First-principles data

1. Co3In2O8 in C2/m: r2SCAN+rVV10 average DOS within approximately ±0.4 eV of the Fermi level 0.440 states/eV per atom, spin polarisation of the electronic states near the Fermi level -51.18 %, maximum local spin moment 0.326 μB
2. Ti2Nb5Mo(100) surface in I4/mmm, 11.4 Å film: GGA-PBEsol E_vac − E_F 4.6 eV
3. Mn3Co(0001) surface in P6_3/mmc, 3.9 Å film: r²SCAN average DOS within approximately ±0.2 eV of the Fermi level 1.325 states/eV per atom
4. Mg4RhAu2Ag in R-3m, neutral antisite Rh on the Mg sublattice (next to 3 Ag, 4 Au, 6 Mg and 1 Rh), 32-atom cell: HSE average DOS within approximately ±0.4 eV of the Fermi level 0.313 states/eV per atom
5. ordered Cd0.8Zn0.2S0.2Te0.8 in Imm2: HSE average electron effective mass 0.12 m₀
6. LiCoPO4 in C2/c: GGA-PBEsol maximum local spin moment 2.548 μB [measured: LiCoPO4 (Pnma): ordered moment = 3.54 μB (for Co, at a low temperature, by neutron diffraction, on a single crystal)]
7. Ti2VSi3(010) surface in Amm2, 3.7 Å film: GGA-PBEsol E_vac − E_F 4.6 eV
8. Au3CuIn(001) surface in Pmmn, 15.6 Å film: PET-MAD-S 1.6 (machine-learned potential) surface energy σ 0.8 J/m2
9. PdPb4 in Ccce: r²SCAN average DOS within approximately ±0.4 eV of the Fermi level 0.442 states/eV per atom
10. MgHgZnSe3 in P3m1: HISS theoretical widest band gap in the vicinity of the Fermi level 1.575 eV, theoretical gap between the highest occupied and lowest unoccupied levels 1.575 eV
11. Ca2MgMoO6 in Fm-3m: HSE isotropic aggregate V_P 7.969 km/s, transverse elastic wave velocity in the polycrystal 4.529 km/s, Debye temperature Θ_D from the average sound velocity 660.4 K
12. WMoRuRh in Pmmm, neutral antisite Ru on the W sublattice, 32-atom cell, from the pure elements: SevenNet-0 (machine-learned potential) E_f 0.2 eV